Simulation summary

According to r²SCAN, BaPt2As in I-42d (-1% uniaxial strain along [110]) has an energy relative to the unstrained cell of 0.298 meV/atom and a uniaxial stress, positive in tension of -0.344 GPa. At the PET-OMat-S (machine-learned potential) level, rhombohedral V₂Mo₃ intermetallic in R3̄m, #166 shows an elastic constant C44 of 94.53 GPa, a Poisson's ratio (Hill average) of 0.351, a longitudinal speed of sound in a polycrystal of 6.098 km/s, a transverse speed of sound in a polycrystal of 2.918 km/s and an elastic Debye temperature of 398.0 K. At the r²SCAN level, tetragonal Au₃In intermetallic in I4/mmm, #139 shows a resistivity at 300 K of 12.0 μΩ cm. At the LDA level, orthorhombic MoTaCN in Pmm2, #25 shows an energy of formation of -0.89 eV per atom. According to PET-MAD-S 1.6 (machine-learned potential), monoclinic La₂C₂P₄ClF in Pm, #6 has a lowest optical phonon at the zone centre (negative if imaginary) of 57.56 cm⁻¹. At the PET-OMat-S (machine-learned potential) level, tetragonal Zr₂AuAl₂ intermetallic in P4/mbm, #127 shows an elastic constant C44 of 100.4 GPa, a Poisson's ratio (Hill average) of 0.215, a longitudinal speed of sound in a polycrystal of 5.302 km/s, a transverse speed of sound in a polycrystal of 3.193 km/s and an elastic Debye temperature of 394.1 K. At the r²SCAN level, hexagonal W₃N (tungsten nitride) in P6₃22, #182 shows an energy of formation of -0.04 eV per atom. At the SevenNet-0 (machine-learned potential) level, hexagonal TaIrAl intermetallic in P6̄2m, #189 shows a lowest optical phonon at the zone centre (negative if imaginary) of 54.52 cm⁻¹. According to SevenNet-0 (machine-learned potential), monoclinic LaBaBS₄ in C2/m, #12 has a volume of 24.8 Å³ per atom. According to MACE-MPA-0 (machine-learned potential), InAl4N5 in I-4m2 has a shear modulus (Hill average) of 95.36 GPa, a Young's modulus (Hill average) of 244.7 GPa, an elastic constant C11 of 351.8 GPa, an elastic constant C12 of 57.57 GPa, an elastic constant C13 of 152.7 GPa and an elastic constant C33 of 263.3 GPa. At the PET-MAD-S 1.6 (machine-learned potential) level, cubic Rh₇Ga intermetallic in Fm3̄m, #225 shows a volume of 13.7 Å³ per atom. According to GGA-PBEsol, monoclinic LuWN₃ (lutetium tungsten nitride) in Pm, #6 has a density of 9.240 g/cm³, a mean distance to the nearest neighbour of 1.938 Å, a lattice constant a of 4.002 Å, a lattice constant b of 3.535 Å, a lattice constant c of 5.460 Å and a β of the conventional cell of 111.2 °. According to optB88-vdW, tetragonal Pt₅AgSi (platinum silver silicide) in P4/mmm, #123 has an energy of formation of -0.26 eV per atom. According to HSE06, rhombohedral Y₂ScGaN₄ (yttrium scandium gallium nitride) in R3m, #160 has a calculated smallest direct gap of 2.438 eV. At the rVV10 level, monoclinic Mo₂OF₈ in C2/m, #12 (remark: doubtful: the cells may be in different spin or electronic states, so their differences needn't come from the stated change) shows a highest zone-centre vibration of the computed cell of 704.2 cm⁻¹. At the GGA-PBEsol level, SrCaAl4Pt2Pb2 in Amm2 shows a bulk modulus of 73 GPa. According to optB88-vdW, Hg3SbAs2P3 in Cm (remark: doubtful: it includes the strain energy of another functional's geometry) has an energy of formation of 0.06 eV per atom. In the lab, unstrained Fe3Pt (Cu3Au (L1_2) type, ordered, Pm-3m) shows a saturation moment per atom of 2.2 μB (extrapolated to 0 K, magnetization). At the GGA-PBEsol level, L12 Fe3Pt in Pm-3m (+2.4% biaxial strain in the (110) plane) shows a net moment of 2.10 μB per atom. At the MACE-MPA-0 (machine-learned potential) level, tetragonal ScGa₂AlN₄ (scandium gallium aluminum nitride) in P4̄m2, #115 ((110)-plane biaxial strain: -3%) shows a volume of 11.7 Å³ per atom. According to MGGAC, rhombohedral magnesium germanium nitride in R3m, #160 (remark: doubtful) has a hole mass (harmonic mean over directions) of 0.683 m_e. At the LDA level, orthorhombic LiO₂Cl in Cmcm, #63 (at 2 GPa) (remark: without LO-TO splitting) shows a top optical phonon of 824 cm⁻¹. At the GGA-PBEsol level, tetragonal PbMg₂SiP₄ in I4̄, #82 shows a lowest optical phonon at the zone centre (negative if imaginary) of 79.92 cm⁻¹. At the GW (G0W0 from HSE06) level, SrCaAuSb in F-43m shows a calculated band gap of 0.76 eV. As measured, BF2 (P21/c) has a volume of 14.07 Å³/atom (diffraction). According to HSE06+D3, BF2 in P21/c has a volume of 13.7 Å³ per atom.